First-principles data

## Pt3Se4 (space group Fd-3m)
DFT (r2SCAN) results
average volume per atom: 20.8 Å^3/atom

## monoclinic TaSn<sub>2</sub>Tl<sub>3</sub>Se<sub>6</sub> (space group #12)
r2SCAN+rVV10 results
average volume per atom: 27.2 Å^3/atom

## La3Au2Sb3 (space group P63/mmc)
r2SCAN+rVV10 results
average volume per atom: 28.6 Å^3/atom

## Ta2SiC (space group P63/mmc)
DFT (r2SCAN) results
average volume per atom: 13.7 Å^3/atom

## Y2Mg3Cu (space group P63/mmc)
DFT (r2SCAN) results
average volume per atom: 23.3 Å^3/atom

## trigonal PdPbTeO<sub>6</sub> (space group #163)
DFT (r2SCAN) results
average volume per atom: 14.2 Å^3/atom

## tetragonal MnLaSi (space group #129)
DFT (r2SCAN) results
average volume per atom: 22.2 Å^3/atom

## triclinic C<sub>16</sub>H<sub>11</sub>NO<sub>3</sub> (space group #2)
r2SCAN+rVV10 results
average volume per atom: 9.4 Å^3/atom

## monoclinic ZrCuLa<sub>2</sub>O<sub>6</sub> (space group #11)
r2SCAN+U results
average volume per atom: 13.3 Å^3/atom

## cubic AlNbRu<sub>2</sub> (space group #225)
DFT (r2SCAN) results
average volume per atom: 14.6 Å^3/atom
measured: volume = 14.43 Å³/atom (diffraction)

## hexagonal Ga<sub>6</sub>Pd<sub>4</sub>Y (space group #187)
DFT (r2SCAN) results
average volume per atom: 16.8 Å^3/atom

## monoclinic Au<sub>3</sub>AgSc (space group #8)
DFT (r2SCAN) results
average volume per atom: 17.7 Å^3/atom

## Y3IrGa3Sn2 (space group P-62m)
DFT (r2SCAN) results
average volume per atom: 21.8 Å^3/atom

## tetragonal Zn<sub>9</sub>Rh<sub>2</sub>Sr (space group #141)
DFT (r2SCAN) results
average volume per atom: 16.0 Å^3/atom

## orthorhombic HgCaSrAs<sub>2</sub> (space group #36)
r2SCAN+rVV10 results
average volume per atom: 26.2 Å^3/atom

## La2ThPaN4 (space group P2/m)
DFT (r2SCAN) results
average volume per atom: 17.3 Å^3/atom

## YPd2Ag3 (space group P6/mmm)
DFT (r2SCAN) results
average volume per atom: 19.1 Å^3/atom

## rhombohedral RuAlBa<sub>2</sub>O<sub>6</sub> (space group #166)
DFT (r2SCAN) results
average volume per atom: 13.1 Å^3/atom

## monoclinic AuSr<sub>2</sub>As<sub>2</sub> (space group #12)
r2SCAN+rVV10 results
average volume per atom: 26.2 Å^3/atom

## monoclinic GaFeCl<sub>6</sub> (space group #8)
r2SCAN+U+rVV10 results
average volume per atom: 28.5 Å^3/atom

## monoclinic W<sub>2</sub>BiLiO<sub>8</sub> (space group #13)
DFT (r2SCAN) results
average volume per atom: 12.7 Å^3/atom

## Ca4MgIr (space group C2/c)
DFT (r2SCAN) results
average volume per atom: 31.3 Å^3/atom

## Sb4As3Se (space group Pm)
r2SCAN+rVV10 results
average volume per atom: 25.7 Å^3/atom

## tetragonal Mg<sub>2</sub>Cs<sub>3</sub>H<sub>7</sub> (space group #139)
DFT (r2SCAN) results
average volume per atom: 17.7 Å^3/atom

## KYPo2 (space group No. 166)
r2SCAN+rVV10 results
average volume per atom: 37.3 Å^3/atom

## trigonal VSnCl<sub>6</sub> (space group #163)
r2SCAN+U+rVV10 results
average volume per atom: 24.9 Å^3/atom

## monoclinic Au<sub>8</sub>Mg<sub>2</sub>Y (space group #12)
DFT (r2SCAN) results
average volume per atom: 18.2 Å^3/atom

## rhombohedral Zn<sub>2</sub>Rh<sub>3</sub>Si<sub>2</sub> (space group #166)
DFT (r2SCAN) results
average volume per atom: 14.1 Å^3/atom

## CsPbPuI6 (space group P312)
r2SCAN+U results
average volume per atom: 54.8 Å^3/atom

## CaLaTeSe (space group R3m)
r2SCAN+rVV10 results
average volume per atom: 29.7 Å^3/atom

## monoclinic Pu<sub>3</sub>Np<sub>2</sub>UN<sub>6</sub> (space group #12)
DFT (r2SCAN) results
average volume per atom: 15.1 Å^3/atom

## tetragonal AlGaAu<sub>2</sub>Sr (space group #129)
DFT (r2SCAN) results
average volume per atom: 21.3 Å^3/atom